SrCoO₆Br in P312, #149, on the lattice of SrCoO6I; HSE06 hybrid DFT (remark: without LO-TO splitting); highest phonon wavenumber at q = 0 (without LO–TO splitting) 704 cm⁻¹
CaRu₃SnGe in P-6m2, #187; HSE06 hybrid DFT (remark: doubtful; without LO-TO splitting); highest phonon wavenumber at q = 0 (without LO–TO splitting) 283 cm⁻¹
Cs2Pd3Se4 in Fmmm; DFT (PBEsol) (remark: without LO-TO splitting); highest phonon wavenumber at q = 0 (without LO–TO splitting) 255 cm⁻¹
CaLaPdAu in F-43m; DFT (PBEsol) (remark: without LO-TO splitting); highest phonon wavenumber at q = 0 (without LO–TO splitting) 178 cm⁻¹
Zr₂AgAuZn₂ in P-6m2, #187, at 7.5 GPa; PET-MAD-S 1.6 (machine-learned potential) (remark: without LO-TO splitting); highest phonon wavenumber at q = 0 (without LO–TO splitting) 246 cm⁻¹
Cr3PtN in Pm-3m; MACE-MPA-0 (machine-learned potential) (remark: not the ground state; without LO-TO splitting); highest phonon wavenumber at q = 0 (without LO–TO splitting) 390 cm⁻¹
GaAlBP₃ in P3m1, #156, at 16 GPa; r2SCAN meta-GGA (remark: without LO-TO splitting); highest phonon wavenumber at q = 0 (without LO–TO splitting) 780 cm⁻¹
Au2BrI in P-421m, +1% uniaxial strain along [110]; rVV10 (remark: without LO-TO splitting); highest phonon wavenumber at q = 0 (without LO–TO splitting) 213 cm⁻¹
GaOCl in P21/m; HSE06+D3 (remark: doubtful: it relaxed to a cell whose proportions differ from the given one's by over 8%; without LO-TO splitting); highest phonon wavenumber at q = 0 (without LO–TO splitting) 696 cm⁻¹
ScNbCo₄ in F-43m, #216, +2% biaxial strain in the (110) plane; HSE06 hybrid DFT (remark: without LO-TO splitting); highest phonon wavenumber at q = 0 (without LO–TO splitting) 337 cm⁻¹
YAgGe in P6₃mc, #186; DFT (PBEsol) (remark: without LO-TO splitting); highest phonon wavenumber at q = 0 (without LO–TO splitting) 205 cm⁻¹
Sn₃Ge₂ in Imm2, #44, at 1 GPa; DFT (PBEsol) (remark: without LO-TO splitting); highest phonon wavenumber at q = 0 (without LO–TO splitting) 231 cm⁻¹
GaAlB₂P₄ in Amm2, #38; DFT (PBEsol) (remark: without LO-TO splitting); highest phonon wavenumber at q = 0 (without LO–TO splitting) 671 cm⁻¹
hexagonal BN, +4.5% shear strain between [1-100] and [0001]; DFT-LDA (remark: doubtful: the differences between the cells may be largely numerical noise or rounding; without LO-TO splitting); highest phonon wavenumber at q = 0 (without LO–TO splitting) 1387 cm⁻¹; vs measured: unstrained BN (hexagonal, P63/mmc): highest zone-centre phonon = 1370 cm⁻¹ (Lorentz oscillator parameters from literature infrared data)
double perovskite NaLa₂TaO₆, -2.4% biaxial strain in the (010) plane, other dimensions held; r2SCAN meta-GGA (remark: without LO-TO splitting); highest phonon wavenumber at q = 0 (without LO–TO splitting) 761 cm⁻¹
BaAgZnIn in R3m; optB88-vdW (remark: without LO-TO splitting); highest phonon wavenumber at q = 0 (without LO–TO splitting) 168 cm⁻¹